compound	space group	theory	cell volume per atom [Å3/atom]	expt.
wolframite-type magnesium molybdate	-	r²SCAN+U	10.9	MgMoO4 (C2/m): volume = 13.23 Å³/atom (293 K, diffraction)
yttrium indium oxide (Y₆In₂O)	No. 164	r²SCAN	25.3	-
praseodymium terbium silicide (Pr₂Tb₃Si₄)	No. 14	r²SCAN	24.6	-
Te₄O₉	No. 148	HSE06+D3	13.8	volume = 13.97 Å³/atom (diffraction)
HgSnSe	Cmme	HSE06+D3	25.2	-
intermetallic Ni₆CuAl	No. 123	r²SCAN+rVV10	10.7	-
silver gallium aluminum oxide (Ag₂GaAlO₄)	No. 164	r²SCAN+rVV10	11.4	-
strontium orthostannate	No. 138	r²SCAN	14.9	-